Calculated properties

With r2SCAN meta-GGA, we obtain for η-AuSn4 [No. 68] a lattice constant a of 6.490 Å, a lattice constant b of 12.03 Å, a lattice constant c of 6.533 Å, a density of 8.747 g/cm³, a mean distance to the nearest neighbour of 2.891 Å and a mean distance from Sn to its 4 nearest neighbours of 2.978 Å. As measured, it has a = 6.547, b = 11.757, c = 6.496 Å (X-ray diffraction, on the paper's own axes). As measured, AuSn4 (Aea2) has a density of 8.931 g/cm³ (297.8 K, specific gravity of alloy at this composition).

Calculations on hexagonal V4C2PS [No. 187] with r2SCAN meta-GGA yield a lattice constant a of 3.091 Å, a lattice constant c of 10.75 Å, a density of 5.432 g/cm³ and a mean distance to the nearest neighbour of 2.152 Å.

Calculations on alpha-SnS [Pnma] with r2SCAN meta-GGA yield a lattice constant a of 11.34 Å, a lattice constant b of 3.955 Å, a lattice constant c of 4.548 Å, a density of 4.910 g/cm³, a mean distance to the nearest neighbour of 2.638 Å and a shortest distance from Sn to its first shell of neighbours of 2.638 Å. Experimentally, it has a = 11.4, b = 4.091, c = 4.21 Å (diffraction, on the paper's own axes) and a density of 5.197 g/cm³ (herzenbergite, calculated from cell, X-ray).

Calculations on trigonal Zr2NbVN4 [No. 156] with r2SCAN meta-GGA yield a lattice constant a of 3.035 Å, a lattice constant c of 10.85 Å, a density of 7.331 g/cm³ and a mean distance to the nearest neighbour of 2.189 Å.

With r2SCAN meta-GGA, we obtain for rhombohedral CaPd2Sn [No. 166] (+3% uniaxial deformation along [1-100]) a lattice constant a of 4.686 Å, a lattice constant c of 13.86 Å, a density of 7.189 g/cm³, a mean distance to the nearest neighbour of 2.748 Å, a shortest distance from Sn to its first shell of neighbours of 2.707 Å and a longest distance from Sn to its first shell of neighbours of 2.785 Å.

Calculations on tetragonal LiBaScP2 [No. 119] with r2SCAN meta-GGA yield a lattice constant a of 4.216 Å, a lattice constant c of 13.33 Å, a density of 3.521 g/cm³ and a mean distance to the nearest neighbour of 2.749 Å.

Calculations on orthorhombic hafnium germanate [No. 65] with r2SCAN meta-GGA yield a lattice constant a of 6.486 Å, a lattice constant b of 6.623 Å, a lattice constant c of 3.044 Å, a density of 8.002 g/cm³, a mean distance to the nearest neighbour of 1.932 Å and a shortest distance from Ge to its first shell of neighbours of 1.883 Å.

With DFT (PBEsol), we obtain for B3 aluminum arsenide (at a pressure of 4.5 GPa) a lattice constant a of 5.577 Å, a density of 3.901 g/cm³, a mean distance to the nearest neighbour of 2.415 Å, a shortest distance from As to its first shell of neighbours of 2.415 Å, a longest distance from As to its first shell of neighbours of 2.415 Å and a change in volume of -5.381 %. When AlAs (F-43m) at ambient pressure is measured, the density is 3.73 g/cm³ (300 K). When AlAs (zincblende, F-43m) at ambient pressure is measured, a = 5.661 Å (298 K).

Calculations on AgSbSe [Pnma] with r2SCAN meta-GGA yield a lattice constant a of 12.83 Å, a lattice constant b of 4.337 Å, a lattice constant c of 6.360 Å, a density of 5.791 g/cm³ and a mean distance to the nearest neighbour of 2.596 Å.

Calculations on tetragonal B2NAs [No. 115] (at a pressure of 2.5 GPa) with r2SCAN meta-GGA yield a lattice constant a of 2.978 Å, a lattice constant c of 4.265 Å, a density of 4.852 g/cm³, a mean distance to the nearest neighbour of 1.776 Å, a shortest distance from B to its first shell of neighbours of 1.711 Å and a longest distance from B to its first shell of neighbours of 1.711 Å.

Calculations on monoclinic TaAu2 [No. 11] with r2SCAN meta-GGA yield a lattice constant a of 4.206 Å, a lattice constant b of 4.084 Å, a lattice constant c of 6.413 Å, a density of 18.35 g/cm³, a mean distance to the nearest neighbour of 2.850 Å and a mean distance from Au to its 12 nearest neighbours of 2.910 Å.

With r2SCAN meta-GGA, we obtain for tetragonal ZrNb2N [No. 129] a lattice constant a of 3.313 Å, a lattice constant c of 11.21 Å, a density of 7.857 g/cm³ and a mean distance to the nearest neighbour of 2.321 Å.